Calculated properties

compound; space group; system; experimental value; functional; remark; result
Mg2Sc2Ir4B; I4/mmm; Cd substituting for Mg, 1 in 8; -; HSE06; -; substitution energy 0.96 eV
Au5Zn2Al2; C2/m; -; -; TM; -; density of states within about 0.2 eV of the Fermi level 0.256 states/eV per atom
MgTi3O6; -; (11-20)-oriented film, thickness t ≈ 8 Å (ordered-cell indices); -; PBEsol; -; electron affinity 3.94 eV
half-Heusler YbPtSb; -; point defect N_i⁰, 24-atom supercell; -; HSE06; -; density of states within about 0.4 eV of the Fermi level 0.832 states/eV per atom
Ti5Cu3Al2; P3m1; point defect Al_Cu⁰ (site 3 of 3), 40-atom supercell; -; r²SCAN; -; "mean outward shift of the defect site's first shell of neighbours 0.031 Å; largest shift of a host atom 0.076 Å"
LaPtAl; Pnma; (001) slab, film 7.8 angstroms in thickness; -; r²SCAN; doubtful: it includes the strain energy of another functional's geometry; surface energy 1.26 J/m²
Pt5P2; C2/c; (001) slab, film 11.0 angstroms in thickness; -; PBEsol; -; work function 4.91 eV
SrAlGa5; P4mm; -; -; PBEsol; -; volume 21.0 Å³ per atom
SrAuBiSe3; P21/m; (110) slab, film 10.8 angstroms in thickness; -; PBEsol; -; electron affinity 4.26 eV
Y2NiIn; P4/mmm; (110) slab, film 12.0 angstroms in thickness; -; HSE06; -; density of states within about 0.2 eV of the Fermi level 0.509 states/eV per atom
Zr2N2O; I4/mmm; (101) surface, 11.3 Å film; -; GAM; -; electron affinity 2.83 eV
Ti2MoPd; Fm-3m; -; -; r2SCAN+SOC; -; volume 15.4 Å³ per atom
Al5S6; C2/m; -; -; r²SCAN; -; formation energy -0.88 eV per atom
PtNi2Al3; P4/mmm; point defect Pb_Al (14-fold site), 1 out of 12; -; HSE06; -; density of states within about 0.4 eV of the Fermi level 0.277 states/eV per atom
Y6Sb5Se; C2/m; (010) slab, film 6.4 angstroms in thickness; -; r2SCAN+SOC; doubtful: it includes the strain energy of another functional's geometry; surface energy 1.22 J/m²
ordered ZnS0.5Se0.5; P1; -; -; B3LYP; -; "calculated widest gap near the Fermi level 2.746 eV; calculated gap between filled and empty levels 2.746 eV"
Cd3SnSe4; I-42m; (100) surface, 9.4 Å film; -; AM05; -; electron affinity 5.02 eV
VCr4Al; P4/mmm; -; -; PBEsol; -; volume 12.0 Å³ per atom
YAgAl4Ge2; R-3m; point defect Pb_Ag, 1 out of 4; -; LDA; -; density of states within about 0.4 eV of the Fermi level 0.335 states/eV per atom
In5GaAl2As8; Pm; -; -; HSE06; -; "calculated widest gap near the Fermi level 0.908 eV; calculated gap between filled and empty levels 0.908 eV"
Mg2GaSbN4; Pmc21; -; -; optB88-vdW; -; calculated band gap 0.98 eV
Cs2CaZn2S4; C2/m; -; -; r²SCAN; -; "shear modulus (Hill average) 19.69 GPa; Young's modulus (Hill average) 49.09 GPa; Poisson's ratio (Hill average) 0.246; longitudinal speed of sound in a polycrystal 3.872 km/s; transverse speed of sound in a polycrystal 2.246 km/s; elastic Debye temperature 248.3 K"
V2Pd3; Cmcm; (100) slab, film 13.5 angstroms in thickness; -; r²SCAN; -; work function 4.52 eV
K2NiF4-type Ca2GeO4; I4/mmm; -; Ca2GeO4 (Pnma): volume 14.46 Å³/atom (295 K, diffraction); PBEsol; doubtful: it relaxed to a cell whose proportions differ from the given one's by over 8%; volume 11.6 Å³ per atom